First-principles data

compound; symmetry; case; theory; remark; result; expt.
InAl3As2Sb2; R3m; -; HSE; -; calculated smallest direct gap 1.078 eV; -
MgHg4Te5; Cm; neutral Mg interstitial, 30-atom cell; GGA-PBEsol; -; calculated gap between filled and empty levels 0.000 eV; -
InCu3O2; Ibam; -; SevenNet-l3i5 (machine-learned potential); doubtful: it relaxed to a cell whose proportions differ from the given one's by over 8%; formation energy -0.46 eV per atom; -
Zr2ZnIn; P4/mmm; -; r²SCAN; -; "density of states within about 0.2 eV of the Fermi level 0.865 states/eV per atom; mean Fermi velocity 2.833 10⁵ m/s"; -
LaZnPO; P4/nmm; -; HSEsol+SOC; -; calculated smallest direct gap 1.372 eV; band gap 1.5 eV (approximate)
(110)-oriented Pt5Cu surface; C2/m; 10.7 Å thick layer; WC; doubtful: it includes the strain energy of another functional's geometry; surface energy 2.31 J/m²; -
(110)-oriented Hf2TaNi surface; P4/mmm; 8.8 Å thick layer; DFT-LDA; doubtful: it includes the strain energy of another functional's geometry; surface energy 2.38 J/m²; -
Ta3MnRu2; P4/mmm; -; r²SCAN; -; density of states within about 0.2 eV of the Fermi level 0.797 states/eV per atom; -
LiCrCoIO6; R3; -; GGA-PBEsol; -; mean electron effective mass 2.81 electron masses; -
Zr8Au; I4/mmm; (101) surface, 11.6 Å film; r²SCAN; -; work function 3.49 eV; -
(100)-oriented LaVO3 surface; Pnma; 5.5 Å thick layer; EV93; not the ground state; net magnetic moment 0.40 μB per atom; -
Ta2WAl; P4/mmm; -; GGA-PBEsol; -; "density of states within about 0.4 eV of the Fermi level 0.589 states/eV per atom; shear modulus (Hill average) 92.58 GPa; Young's modulus (Hill average) 241.9 GPa; elastic constant C11 291.0 GPa; elastic constant C12 180.6 GPa; elastic constant C13 153.5 GPa"; -
MgV2Cl6; C2/m; neutral Cl vacancy (next to 2 Mg and 1 V), 27 atoms per supercell; MS1; not the ground state; "net spin moment of the cell 19 μB; largest spin moment on one atom 2.843 μB"; -
Sc4CBi2; I4/mmm; -; r²SCAN; -; "lattice constant a 4.512 Å; lattice constant c 15.07 Å; density 6.602 g/cm³; mean distance to the nearest neighbour 2.484 Å; mean distance from Bi to its 9 nearest neighbours 3.166 Å"; -
BeCdSe2; I-42d; neutral Li interstitial, 32-atom simulation cell, with respect to the elemental phases; MACE-MPA-0 (machine-learned potential); -; formation energy -0.14 eV; -
(100)-oriented InBi surface; P4/nmm; 7.3 Å thick layer; GGA-PBEsol; doubtful; work function 4.07 eV; -
LuSeO3Cl; Pnma; S substituting for O (2-fold site), sublattice concentration 1/12; HSE; -; "calculated widest gap near the Fermi level 4.900 eV; calculated gap between filled and empty levels 4.900 eV"; -
MgAl2GeO6; C2/c; -; TASK; -; calculated smallest direct gap 4.679 eV; -
TiCu4; I4/m; -; MACE-MPA-0 (machine-learned potential); -; volume 12.8 Å³ per atom; -
Hf2FePdSb2; I-42d; -; GGA-PBEsol; -; mean electron effective mass 0.93 electron masses; -
LaFeO3; Imma; -; r²SCAN; -; "density of states within about 0.4 eV of the Fermi level 0.185 states/eV per atom; spin polarisation near the Fermi level -32.43 %; largest spin moment on one atom 4.037 μB"; LaFeO3 (orthorhombic perovskite, Pnma): ordered moment 4.6 μB (for Fe)
Ni2ZnAl2; P4/mbm; -; HSE; -; bulk modulus 140 GPa; -
Ni3In7; Im-3m; -; r²SCAN; -; density of states within about 0.4 eV of the Fermi level 0.274 states/eV per atom; -
In2Al5GaB2P10; Cm; -; HSE; -; calculated band gap 1.05 eV; -
Na3Ba3PBi2; P-62m; -; HISS; -; calculated band gap 1.20 eV; -
ScAgZn4; P63mc; -; GGA-PBEsol; doubtful; energy of mixing from ScZn2 and AgZn2 in the P63/mmc structure -16.35 meV/atom; -
La2CuSi2; C2/m; (010) surface, 4.2 Å film; HISS; -; calculated band gap 0.00 eV; -
Ni3Sn2Sb; Cmcm; (110) surface, 17.7 Å film; HSEsol; -; density of states within about 0.2 eV of the Fermi level 0.393 states/eV per atom; -
LaPtGeN; P4/nmm; -; GGA-PBEsol; -; "lattice constant a 3.956 Å; lattice constant c 8.793 Å; density 10.15 g/cm³; mean distance to the nearest neighbour 2.140 Å; mean distance from Pt to its 8 nearest neighbours 2.638 Å"; -
Cd2Mg2SSe3; Cm; -; r²SCAN; -; mean electron effective mass 0.18 electron masses; -
Ti2C; -; (100) slab, thickness ≈ 10 Å, Zr substituted for the outermost Ti; r²SCAN; doubtful; work function 3.62 eV; -
Cd4ZnSTe4; Imm2; (100) surface, 4.4 Å film; PET-MAD-S 1.6 (machine-learned potential); -; surface energy 0.26 J/m²; -